Computed values

- K1 Li6 O6 Ta1 in R-3m, no. 166: r2SCAN volume per atom 9.9 Å3/atom
- Ag1 I2 Tl1 in I4/mcm, no. 140: r2SCAN+rVV10 volume per atom 32.9 Å3/atom [expt.: volume = 33.30 Å³/atom (diffraction)]
- Ge1 In1 Te3 in P-31m, no. 162: r2SCAN+rVV10 volume per atom 31.9 Å3/atom
- Hf1 N1 Ta1 in P4/nmm, no. 129: r2SCAN volume per atom 14.1 Å3/atom
- AgIn5Se8 in P-42m: r2SCAN+rVV10 volume per atom 28.2 Å3/atom [expt.: volume = 27.86 Å³/atom (diffraction)]
- C1 Co1 Ho1 in P4_2/mmc, no. 131: r2SCAN volume per atom 14.9 Å3/atom
- Co1 F5 Sr1 in C2/c, no. 15: r2SCAN+U volume per atom 15.8 Å3/atom
- Ca3 Mo1 O6 in R-3, no. 148: r2SCAN volume per atom 13.8 Å3/atom
- Ca1 Co1 F6 Zn1 in P-31c, no. 163: r2SCAN+U volume per atom 13.0 Å3/atom
- F2 Mn1 S6 in C2/m, no. 12: r2SCAN+rVV10 volume per atom 18.5 Å3/atom
- Ag1 O1 Te1 Y1 in P4/nmm, no. 129: r2SCAN volume per atom 20.4 Å3/atom
- Ag2 Ba2 O2 Se2 Zn1 in Cmce, no. 64: r2SCAN volume per atom 20.6 Å3/atom
- NaBaBO3 in C2/m: r2SCAN volume per atom 13.5 Å3/atom [expt.: volume = 13.51 Å³/atom (diffraction)]
- Hf1 S5 Y2 in Pnma, no. 62: r2SCAN volume per atom 20.3 Å3/atom [expt.: volume = 19.96 Å³/atom (diffraction)]
- O6 Pd1 Sr3 Zn1 in R-3c, no. 167: r2SCAN volume per atom 13.5 Å3/atom
- Cl3 Gd2 in C2/m, no. 12: r2SCAN+rVV10 volume per atom 26.6 Å3/atom [expt.: volume = 26.74 Å³/atom (diffraction)]
- Sr2TiMoO6 in C2/m: r2SCAN+U volume per atom 12.4 Å3/atom
- ordered Mg0.5Cd0.5Te in Cm, no. 8: r2SCAN+rVV10 volume per atom 34.0 Å3/atom
- O3 Sr1 Zn2 in Immm, no. 71: r2SCAN volume per atom 12.3 Å3/atom
- PbFCl-type BiOBr: r2SCAN+rVV10 volume per atom 20.9 Å3/atom [expt.: volume = 20.64 Å³/atom (diffraction)]
- CoSbS in Pbca: r2SCAN volume per atom 16.8 Å3/atom [expt.: volume = 16.90 Å³/atom (diffraction)]
- InAsS3 in Pnma: r2SCAN+rVV10 volume per atom 23.1 Å3/atom
- F5 In1 Mg1 in C2/c, no. 15: r2SCAN volume per atom 13.1 Å3/atom
- ordered MoTe0.5S1.5 in P3m1, no. 156: r2SCAN+rVV10 volume per atom 19.7 Å3/atom